First-principles data

Compound & Symmetry & System & Functional & Remark & Result & experiment \\
\hline
β-Li$_{2}$SO$_{4}$ & - & - & r²SCAN & - & lattice constant a 8.442 Å; lattice constant b 4.946 Å; density 2.236 g/cm³; mean distance to the nearest neighbour 1.604 Å; β of the conventional cell 107.7 °; shortest distance between two atoms 1.478 Å & a = 8.474 Å (diffraction, on the paper's own axes), density 2.22 g/cm³ (298 K) \\
Ga2AlP3 & P3m1 & (11-20) surface, 7.7 Å film & HSE06@PBE & - & electron affinity 4.0 eV & - \\
Ga$_{4}$PN$_{3}$ & P$\bar{4}$3m & neutral antisite N on the P sublattice, 64-atom cell, from the pure elements & GGA-PBE & doubtful: it includes the strain energy of another functional's geometry & formation energy -2.1 eV & - \\
tetragonal Sr₂MoRuO₆ (100) surface & I4/m & 8.4 Å slab & GGA-PBE & - & ionization potential 4.0 eV & - \\